With revTPSS, we obtain for paraguanajuatite (Bi2Se3) a cell volume per atom of 30 Å^3/atom. When Bi2Se3 (R-3m) is measured, the volume is 28.38 Å³/atom (diffraction).
With vdW-DF2, we obtain for Na3WO4Cl (space group P4/nmm, no. 129) a calculated band-gap energy of 4.4 eV.